Computed values

Experimentally, YTaO4 (C2/c) has a band gap of 5.0 eV (transmittance). At the DFT (LDA) level, M-YTaO4 (C2/c) shows a computed minimum direct band gap of 4.083 eV.
At the DFT-HSE06 level, monoclinic ordered Hf0.25Ti0.75O2 (Cm, monoclinic) (+2.4% biaxial strain in the (001) plane) shows a computed minimum direct band gap of 4.010 eV.
As measured, InPS4 (I-4) has a band gap of 3.44 eV. According to HSE06@PBE, tetragonal InPS4 (I-4, tetragonal) has a computed minimum direct band gap of 3.482 eV.
According to rev-vdW-DF2, tetragonal PbMgO2 (P4mm, tetragonal) has a computed minimum direct band gap of 2.007 eV.
At the HSE06@PBE level, monoclinic ordered In0.5Ga0.125Al0.375N (Cm, monoclinic) shows a computed minimum direct band gap of 1.729 eV.
At the DFT (LDA) level, tetragonal Hf3Sr2BaO9 (P4/mmm, tetragonal) shows a computed minimum direct band gap of 3.802 eV.
At the LDA (VWN) level, a 2D slab of ordered Cd0.5Zn0.5Br2 shows a computed minimum direct band gap of 3.247 eV.
At the DFT-PBEsol level, Pb3ZrTi2O9 (Pm) (+0.75% biaxial strain in the (001) plane) shows a computed minimum direct band gap of 2.210 eV.
At the DFT-PBE level, rhombohedral ordered Sc0.6In0.2Al0.2N (R3m, rhombohedral) shows a computed minimum direct band gap of 1.629 eV.
At the HSE06@PBE level, cubic ZrCaO3 shows a computed minimum direct band gap of 5.655 eV.
At the r2SCAN+D3(BJ) level, trigonal ordered Hg0.5Zn0.5S (P3m1, trigonal) shows a computed minimum direct band gap of 0.931 eV.
At the DFT-PBEsol level, monoclinic In2Cd3GeO8 (Cm, monoclinic) shows a computed minimum direct band gap of 0.479 eV.
According to SCAN, monoclinic KH2PO3Te (Cm, monoclinic) (+1.2% uniaxial strain along [010]) has a computed minimum direct band gap of 3.522 eV.
According to HSEsol, rhombohedral ordered Cd0.5Hg0.5Se0.5Te0.5 (R3m, rhombohedral) has a computed minimum direct band gap of 0.159 eV.
When KCl (Fm-3m) is measured, the band gap is 8.5 eV. According to DFT-PBEsol, B2 KCl has a computed minimum direct band gap of 5.216 eV.
At the DFT-r2SCAN level, monoclinic VNb2TaO10 (Pm, monoclinic) (at 4.5 GPa) shows a computed minimum direct band gap of 1.623 eV.
According to DFT-PBE, hexagonal HfSiC2 (P63mc, hexagonal) has a computed minimum direct band gap of 1.089 eV.
At the DFT-PBEsol level, tetragonal ordered CsSnCl1.5I1.5 (P-4m2, tetragonal) shows a computed minimum direct band gap of 0.624 eV.
As measured, unstrained Ge2Sb2Te5 (hexagonal, P-3m1) has an optical gap of 0.5 eV. According to DFT-HSE06, hexagonal Ge2Sb2Te5 (P-3m1) (-2% biaxial strain in the (0001) plane) has a computed minimum direct band gap of 0.510 eV.
At the GW (G₀W₀@PBE) level, rhombohedral CdCs2SeSO6 (R3m, rhombohedral) (at 4.5 GPa) shows a computed minimum direct band gap of 6.030 eV.
At the HSE06@PBE level, monoclinic Bi2InTlF8 (Cm, monoclinic) (+0.5% uniaxial strain along [100]) shows a computed minimum direct band gap of 4.556 eV.
At the GLLB-SC level, Al2B3N3P2 (Cm) (at 5 GPa) shows a computed minimum direct band gap of 2.214 eV.
According to HSE06@PBE, monoclinic La4S5O (Cm, monoclinic) has a computed minimum direct band gap of 3.763 eV.
According to DFT (LDA), NbBr4 (C2/m) has a computed minimum direct band gap of 0.766 eV.